DFT results

Compound  Symmetry  Functional  Remark  Result  experimental value
AlB2-type CrB2  -  DFT (LDA)  -  isotropic shear modulus 174 GPa; polycrystalline elastic modulus E 436 GPa; ν (polycrystalline) 0.255; C11 557 GPa; C12 184 GPa; C13 203 GPa  shear modulus = 175 GPa (single crystal, 300 K, rectangular parallelepiped resonance), Young's modulus = 540 GPa, Poisson's ratio = 0.207 (300 K, Hill average of measured elastic constants), C11 = 583.7 GPa (single crystal, 300 K, rectangular parallelepiped resonance), C12 = 117.3 GPa (single crystal, 300 K, rectangular parallelepiped resonance), C13 = 119.7 GPa (single crystal, 300 K, rectangular parallelepiped resonance)
MoPt  Pmma  DFT-PBEsol  -  lattice constant a 4.454 Å; b 2.718 Å; lattice constant c 4.914 Å  a = 4.475, b = 2.729, c = 4.914 Å (on the paper's own axes)
Lu5Ge3  P63/mcm  MS2  -  formation energy -0.81 eV per atom  formation enthalpy = -745 kJ/mol, or -0.965 eV per atom (give or take 0.023, at 298 K)
β-PbO2  P42/mnm  SCAN  -  formation energy -0.84 eV per atom  formation enthalpy = -277 kJ/mol (tetragonal)
rock-salt YbSe  -  OFR2  -  C33 160 GPa; C44 32.5 GPa; C66 32.5 GPa  -
scacchite (MnCl2)  R-3m  LAK  -  magnetization M 1.67 μB per atom  -
CsCl-type TiFe  -  vdW-DF3-opt2  -  magnetization M 0.00 μB per atom  -
GdPt2  Fd-3m  DFT (LDA)  -  m_spin(Gd) 6.90 μ_B  -
tetragonal BiOBr  P4/nmm  DFT-PBE  it relaxed far from the starting structure; the highest polar mode's  transverse optical phonon frequency at the Γ point 464 cm⁻¹  -
phenacite (Be2SiO4)  -  r2SCAN0  -  formation energy -3.08 eV per atom  formation enthalpy = -2145.6 kJ/mol (298 K)
Ba3GeS5  Pnma  RPBE  -  atomic volume 30.0 Å^3/atom  volume = 27.49 Å³/atom (296 K, diffraction)
YAuGe  P63mc  HSEsol  -  ΘD 302 K  Debye temperature = 289 K (calorimetric, T^3 term of the low-temperature specific heat)
Re2O7  P212121  r2SCAN+D3  D3 may have made this false  computed band gap Eg 3.21 eV  -
wurtzite-derived ZnSiN2  -  MS2  -  computed smallest direct band-gap energy Eg,dir 3.82 eV  -
siderite (FeCO3)  R-3c  r2SCAN+D3  D3 may have made this false  m_spin(Fe) 3.42 μ_B  ordered moment = 5 μB (calcite type, for Fe, neutron diffraction)
Fe4O5  Cmcm  r2SCAN+D3  -  lattice constant a 2.830 Å; b 9.837 Å; lattice constant c 12.533 Å  a = 2.896, b = 9.822, c = 12.581 Å (diffraction, on the paper's own axes)